PET-OMAD-S (machine-learned potential) gives cubic BaSnO3 in Pm-3m (at 5 GPa) a bulk modulus of 173 GPa. As measured, BaSnO3 (cubic, Pm-3m) at ambient pressure has a bulk modulus of 145.87 GPa (ceramic, 298 K, about 95% dense, derived from measured E and G). EAM (force field) predicts that CoCuAl3 in P3m1 has a bulk modulus of 90 GPa. MACE-MPA-0 (machine-learned potential) predicts that La3ScN in Pm-3m has a bulk modulus of 49 GPa. PET-OMAD-S (machine-learned potential) gives rock salt CsF in Fm-3m a bulk modulus of 26 GPa. As measured, it has a bulk modulus of 25 GPa. PET-OMAD-S (machine-learned potential) predicts that GaAl2N3 in I-4m2 has a bulk modulus of 190 GPa. PBEsol predicts that CdSe in P63/mmc has a bulk modulus of 71 GPa. When CdSe (P63mc) is measured, the bulk modulus is 55 GPa. PBEsol gives Li2O in Fm-3m (pressurized to 2.5 GPa) a bulk modulus of 94 GPa. As measured, Li2O (Fm-3m) at ambient pressure has a bulk modulus of 82 GPa (300 K, from elastic constants by inelastic neutron scattering). PBEsol predicts that CsCl-type ScRu has a bulk modulus of 157 GPa. PBEsol predicts that AlTiCN in R3m has a bulk modulus of 249 GPa. PET-OMAD-S (machine-learned potential) gives AuCu3-type ScIn3 a bulk modulus of 63 GPa. PET-OMAD-S (machine-learned potential) predicts that ordered Rb0.5K0.5Br in P4/mmm has a bulk modulus of 14 GPa. PBEsol predicts that CsCl-type RuSi in Pm-3m has a bulk modulus of 280 GPa. r2SCAN predicts that Ti3NbN4 in Pm-3m has a bulk modulus of 305 GPa. LDA predicts that TiH2 in I4/mmm (on the lattice of HfH2) has a bulk modulus of 64 GPa. Experimentally, TiH2 (I4/mmm) has a bulk modulus of 146 GPa (powder, synchrotron X-ray diffraction in a diamond anvil cell to 34 GPa). PBE predicts that LiH in Fm-3m has a bulk modulus of 37 GPa. Experiment gives it a bulk modulus of 32 GPa (polycrystal, 298 K, 7Li isotope, Voigt average of single-crystal constants, ultrasound). r2SCAN predicts that W3Re2 in R-3m has a bulk modulus of 344 GPa.